Simulation summary

IrV4 (space group C2/m, no. 12) by GGA-PBEsol => mean atomic volume 13.1 Å³ per atom
Nb3WSe4Te4 (space group P3m1, no. 156) by r²SCAN => electronic density of states near the Fermi level (within about 0.4 eV) 0.620 states/eV per atom
Ca2SbPtN2 (space group Pmmm) by r²SCAN => mean atomic volume 18.3 Å³ per atom
Al3Fe4Si (space group P4/mmm, no. 123) by GGA-PBEsol => electronic density of states near the Fermi level (within about 0.2 eV) 0.992 states/eV per atom, spin polarization P close to the Fermi level -47.90 %, shear modulus (VRH average) 123.7 GPa, E_Hill 309.2 GPa, elastic constant C11 329.9 GPa, elastic constant C12 151.6 GPa
Cr2Sr2OS2F2 (space group I4/mmm, no. 139), pressurized to 12 GPa by PET-OMat-S (machine-learned potential) => mean atomic volume 15.1 Å³ per atom
Al4PAsSb2 (space group Pmm2) by SevenNet-l3i5 (machine-learned potential) => shear modulus (VRH average) 26.16 GPa, E_Hill 68.62 GPa, Poisson's ratio (Voigt–Reuss–Hill average) 0.311, Vickers hardness (empirical model) 3.951 GPa, longitudinal sound speed in the polycrystalline material 5.114 km/s, transverse acoustic velocity v_T in polycrystalline form 2.677 km/s
Al2Co (space group Fm-3m, no. 225) by HISS => electronic density of states near the Fermi level (within about 0.2 eV) 0.458 states/eV per atom, average v_F 8.111 10⁵ m/s, shear modulus (VRH average) 52.93 GPa, E_Hill 140.3 GPa, elastic constant C11 217.2 GPa, elastic constant C12 92.85 GPa
Li4NI (space group R-3m) by LAK (remark: doubtful) => harmonic average of the effective mass of holes over crystal directions 1.049 m0
TlAgS (space group P-6m2, no. 187) by mBJ => conduction-band effective mass 0.26 m0
GaNiPtZr (space group P-6m2, no. 187) by PET-OMat-S (machine-learned potential) => mean atomic volume 16.2 Å³ per atom
PbK2GeBr6 (space group R3, no. 146), pressurized to 1.5 GPa by DD-RSH-CAM => theoretical E_g^dir 2.933 eV
Fe2Ca2OS2F2 (space group I4/mmm, no. 139) by GGA-PBEsol => magnetization M 0.68 Bohr magnetons per atom
SnCdN2 (space group I-42d, no. 122), at the lattice parameters of CdGeN2 by HSE => theoretical band gap 1.02 eV
Ga5InN4As2 (space group P1, no. 1) by r²SCAN => density ρ 6.096 g/cm^3, average nearest-neighbor distance ⟨d_NN⟩ 2.056 Å, a-axis lattice constant 6.030 Å, lattice parameter b 6.068 Å, c 6.073 Å, mean In–neighbor distance (2 nearest neighbors) 2.181 Å
Al6RhNi3Nb2 (space group I4mm, no. 107), pressurized to 20 GPa by r²SCAN => mean atomic volume 12.4 Å³ per atom
GaS (space group Pnnm) by SevenNet-l3i5 (machine-learned potential) => mean atomic volume 23.7 Å³ per atom; vs experimental value: GaS (P63/mmc): volume 21.57 Å³/atom (diffraction)
TlLaSTe (space group R3m, no. 160) by MS0 => mean atomic volume 33.7 Å³ per atom
chalcopyrite CdGeP2 (space group I-42d, no. 122), (110)-plane biaxial strain: -1% by HISS => theoretical E_g^dir 2.180 eV, strain energy 2.258 meV atom⁻¹, direction-averaged in-plane stress σ_ip (positive for tension) -1.646 GPa; vs experimental value: unstrained CdGeP2 (I-42d): band gap 1.8 eV
NiRuMo2 (space group Cmmm, no. 65) by r²SCAN => electronic density of states near the Fermi level (within about 0.2 eV) 0.723 states/eV per atom, average v_F 4.495 10⁵ m/s, intraband plasma frequency ω_p (isotropic average) 6.324 eV, directionally averaged resistivity–mean free path product 7.507 10⁻¹⁶ Ω m²
Na2K2SeTe (space group P4mm, no. 99) by DSH => theoretical E_g^dir 3.585 eV
Zn4As2IBr (space group I-4, no. 82), (100)-plane biaxial strain: -1.6% by DFT-LDA => mean atomic volume 24.5 Å³ per atom
SnMgAg2Cl6 (space group R3, no. 146) by HSE => mean atomic volume 25.1 Å³ per atom
hexagonal BN, ε_[1-100] = +1.5%, uniaxial by r2SCAN+rVV10 => theoretical E_g^dir 5.102 eV; vs experimental value: BN (hexagonal (layered), P63/mmc): smallest direct gap 6.42 eV (film, 300 K, photocurrent excitation spectroscopy)
CuSr (space group R-3m, no. 166), ε_[0001] = -1%, uniaxial by r²SCAN => electronic density of states near the Fermi level (within about 0.2 eV) 0.537 states/eV per atom, average v_F 5.182 10⁵ m/s, strain energy 0.341 meV atom⁻¹, longitudinal stress in uniaxial tension (+) or compression (−) -0.348 GPa
Al3AgTi2 (space group Cmmm, no. 65), (010)-plane biaxial strain: +0.75% by TM => mean atomic volume 16.0 Å³ per atom
AuAg2In (space group I4/mmm) by GGA-PBEsol => mean atomic volume 17.8 Å³ per atom
CaTlSbI4Br2 (space group C2) by GGA-PBEsol => ΔE_f -1.10 eV/atom
monoclinic Mo2ZrO8 (space group C2/c, no. 15), ε_[001] = -2.25%, uniaxial by GGA-PBEsol => min. optical phonon freq. at Γ (imag. as negative) 61.57 cm^-1, mean electronic dielectric constant ε_∞ 4.995, zero-frequency electronic refractive index (directional average) 2.235
Au2ZrYGe2 (space group P3m1, no. 156) by GGA-PBEsol => elastic constant C33 107.9 GPa, elastic constant C44 56.47 GPa, Poisson's ratio (Voigt–Reuss–Hill average) 0.324, longitudinal sound speed in the polycrystalline material 4.071 km/s, transverse acoustic velocity v_T in polycrystalline form 2.076 km/s, elastic-constant Debye temperature T_D 258.6 K
In2Al5As5Bi2 (space group R3m) by PET-MAD-S 1.6 (machine-learned potential) => B_0 57 GPa
BiLi2SbTe4 (space group P2/m, no. 10) by SevenNet-0 (machine-learned potential) (remark: without LO-TO splitting) => top zone-centre optical mode 223 cm^-1
Mg2CdTe3 (space group Cc, no. 9) by GGA-PBEsol => mean atomic volume 33.6 Å³ per atom